DFT results

According to r2SCAN, CaTaNO2 in I4/mcm has a lattice parameter along the a axis of 5.458 Å, a lattice parameter c of 8.150 Å, a calculated density of 7.304 g/cm^3, an average nearest-neighbor distance of 2.104 Å and an avg. distance from Ca to its 8 NNs of 2.592 Å. At the HSE06 level, Ga$_{6}$InP$_{7}$ in R3m, No. 160 (-1% equibiaxial strain in (0001)) shows a lattice parameter along the a axis of 3.867 Å, a lattice parameter c of 67.48 Å, a calculated density of 4.276 g/cm^3, an average nearest-neighbor distance of 2.371 Å, a shortest In–neighbor distance in the first coordination shell of 2.461 Å and a longest In bond length in the first coordination shell of 2.542 Å. According to r2SCAN, RbSrCaO6I in R3 (at 10 GPa) has a lattice parameter along the a axis of 6.034 Å, a lattice parameter c of 13.60 Å, a calculated density of 5.067 g/cm^3, an average nearest-neighbor distance of 2.024 Å, a shortest I–neighbor distance in the first coordination shell of 1.855 Å and a longest I bond length in the first coordination shell of 1.863 Å. At the HSE06 level, CdLi$_{2}$Se$_{4}$Si in I$\bar{4}$, No. 82 shows a lattice parameter along the a axis of 5.921 Å, a lattice parameter c of 11.11 Å, a calculated density of 4.010 g/cm^3, an average nearest-neighbor distance of 2.400 Å, a shortest Si–neighbor distance in the first coordination shell of 2.279 Å and a longest Si bond length in the first coordination shell of 2.279 Å. At the HSE06 level, Pb$_{3}$S$_{5}$SeSn$_{3}$ in Cm, No. 8 (-0.75% equibiaxial strain in (100)) shows a lattice parameter along the a axis of 7.099 Å, a b of 12.14 Å, a lattice parameter c of 7.924 Å, a calculated density of 6.196 g/cm^3, an average nearest-neighbor distance of 2.760 Å and a shortest Pb–neighbor distance in the first coordination shell of 2.784 Å. At the r2SCAN level, AlBa$_{2}$Te$_{4}$ in P2$_{1}$/m, No. 11 shows a lattice parameter along the a axis of 8.146 Å, a b of 6.805 Å, a lattice parameter c of 9.921 Å, a calculated density of 5.144 g/cm^3, an average nearest-neighbor distance of 2.871 Å and a β (conventional cell) of 107.6 °. At the r2SCAN level, SrPdSb in P63/mmc shows a lattice parameter along the a axis of 4.526 Å, a lattice parameter c of 9.290 Å, a calculated density of 6.364 g/cm^3 and an average nearest-neighbor distance of 2.907 Å. According to PBEsol, Ba2Cu3S5 in Cmmm (+1% biaxial strain in the (001) plane) has a lattice parameter along the a axis of 4.628 Å, a b of 23.63 Å, a lattice parameter c of 4.267 Å, a calculated density of 4.451 g/cm^3, an average nearest-neighbor distance of 2.421 Å and a shortest S–neighbor distance in the first coordination shell of 2.212 Å. According to r2SCAN, AlCo$_{2}$Si$_{2}$ in P$\bar{3}$m1, No. 164 (+2% equibiaxial strain in (0001)) has a lattice parameter along the a axis of 3.971 Å, a lattice parameter c of 4.542 Å, a calculated density of 5.381 g/cm^3, an average nearest-neighbor distance of 2.271 Å, a shortest Al–neighbor distance in the first coordination shell of 2.404 Å and a longest Al bond length in the first coordination shell of 2.404 Å. At the r2SCAN level, L12 NbRu3 in Pm-3m (-1.6% biaxial strain in the (111) plane) shows a lattice parameter along the a axis of 3.844 Å, a calculated density of 11.59 g/cm^3, an average nearest-neighbor distance of 2.694 Å, a shortest Nb–neighbor distance in the first coordination shell of 2.694 Å, a longest Nb bond length in the first coordination shell of 2.742 Å and a strain along the (111) plane normal of 1.029 %. At the HSE06+D3 level, S$_{4}$TeZr in C2/m, No. 12 shows a lattice parameter along the a axis of 13.60 Å, a b of 3.705 Å, a lattice parameter c of 6.529 Å, a calculated density of 3.979 g/cm^3, an average nearest-neighbor distance of 2.576 Å and a β (conventional cell) of 118.3 °. At the r2SCAN level, L10 titanium aluminide shows a lattice parameter along the a axis of 2.814 Å, a lattice parameter c of 4.054 Å, a calculated density of 3.870 g/cm^3, an average nearest-neighbor distance of 2.814 Å, a shortest Ti–neighbor distance in the first coordination shell of 2.814 Å and a longest Ti bond length in the first coordination shell of 2.841 Å. Experiment gives TiAl (L1_0, P4/mmm) a density of 3.89 g/cm³. Experiment gives TiAl (tetragonal P4/mmm) a = 2.826, c = 4.074 Å (phase in multiphase Dy-doped Ti-Al alloy, XRD Rietveld refinement). At the PBEsol level, La$_{2}$MgNZn in P4/mmm, No. 123 (at 3 GPa) shows a lattice parameter along the a axis of 5.037 Å, a lattice parameter c of 4.153 Å, a calculated density of 6.012 g/cm^3, an average nearest-neighbor distance of 2.491 Å, a shortest Mg–neighbor distance in the first coordination shell of 2.077 Å and a longest Mg bond length in the first coordination shell of 2.077 Å. According to r2SCAN+D3(BJ), AuGaTe2 in P1 has a lattice parameter along the a axis of 4.339 Å, a b of 7.492 Å, a lattice parameter c of 8.171 Å, a calculated density of 7.359 g/cm^3, an average nearest-neighbor distance of 2.575 Å and a shortest Au–neighbor distance in the first coordination shell of 2.505 Å. According to r2SCAN, CaIr$_{4}$Y in F$\bar{4}$3m, No. 216 has a lattice parameter along the a axis of 7.532 Å, a calculated density of 13.96 g/cm^3, an average nearest-neighbor distance of 2.815 Å and an avg. distance from Ir to its 6 NNs of 2.663 Å. At the r2SCAN level, AgMgSn$_{2}$Sr in I$\bar{4}$m2, No. 119 (uniaxially strained by -1.5% along [001]) shows a lattice parameter along the a axis of 4.664 Å, a lattice parameter c of 12.12 Å, a calculated density of 5.759 g/cm^3, an average nearest-neighbor distance of 2.977 Å, a shortest Sr–neighbor distance in the first coordination shell of 3.584 Å and a longest Sr bond length in the first coordination shell of 3.824 Å. According to PBEsol, FeCo4Mn in P6/mmm (+1.2% uniaxial strain along [0001]) (remark: doubtful) has a lattice parameter along the a axis of 3.898 Å, a lattice parameter c of 4.900 Å, a calculated density of 8.922 g/cm^3, an average nearest-neighbor distance of 2.317 Å, a shortest Mn–neighbor distance in the first coordination shell of 2.450 Å and a longest Mn bond length in the first coordination shell of 2.575 Å. At the r2SCAN level, V$_{4}$W in R$\bar{3}$m, No. 166 shows a lattice parameter along the a axis of 4.274 Å, a lattice parameter c of 13.07 Å, a calculated density of 9.343 g/cm^3 and an average nearest-neighbor distance of 2.586 Å. At the HSE06 level, Zn4SSe3 in P3m1 shows a lattice parameter along the a axis of 3.978 Å, a lattice parameter c of 13.05 Å, a calculated density of 4.925 g/cm^3, an average nearest-neighbor distance of 2.421 Å, a shortest Se–neighbor distance in the first coordination shell of 2.451 Å and a longest Se bond length in the first coordination shell of 2.477 Å. According to r2SCAN+D3(BJ), Bi$_{4}$SSe$_{2}$ in R$\bar{3}$m, No. 166 (at 4.5 GPa) has a lattice parameter along the a axis of 4.158 Å, a lattice parameter c of 38.23 Å, a calculated density of 8.930 g/cm^3, an average nearest-neighbor distance of 2.890 Å, a shortest Bi–neighbor distance in the first coordination shell of 2.843 Å and a longest Bi bond length in the first coordination shell of 2.967 Å. Experiment gives Bi4SSe2 (laitakarite, R-3m) at ambient pressure a = 4.225, c = 39.93 Å and a density of 7.93 g/cm³. At the r2SCAN level, InNTi$_{3}$ in Pm$\bar{3}$m, No. 221 shows a lattice parameter along the a axis of 4.188 Å, a calculated density of 6.158 g/cm^3, an average nearest-neighbor distance of 2.268 Å and an avg. distance from Ti to its 2 NNs of 2.094 Å. Experimentally, InNTi3 (Pm-3m) has a = 4.19 Å (perovskite) and a density of 6.15 g/cm³ (cubic, X-ray density). At the r2SCAN level, hcp elemental silver in P6$_{3}$/mmc, No. 194 shows a lattice parameter along the a axis of 2.909 Å, a lattice parameter c of 4.732 Å, a calculated density of 10.33 g/cm^3, an average nearest-neighbor distance of 2.901 Å and an avg. distance from Ag to its 12 NNs of 2.905 Å. Experimentally, it has a = 2.93, c = 4.79 Å (diffraction). Experimentally, Ag (Fm-3m) has a density of 10.5 g/cm³ (pure). According to r2SCAN, CuGeZr in P4/nmm, No. 129 has a lattice parameter along the a axis of 3.813 Å, a lattice parameter c of 6.717 Å, a calculated density of 7.735 g/cm^3 and an average nearest-neighbor distance of 2.591 Å. According to r2SCAN, PbS (lead sulphide) in P2$_{1}$/m, No. 11 (at 1.5 GPa) has a lattice parameter along the a axis of 5.832 Å, a b of 3.965 Å, a lattice parameter c of 9.885 Å, a calculated density of 6.954 g/cm^3 and an average nearest-neighbor distance of 2.719 Å. In the lab, PbS (cubic, Fm-3m) at ambient pressure shows a density of 7.6 g/cm³ (298 K).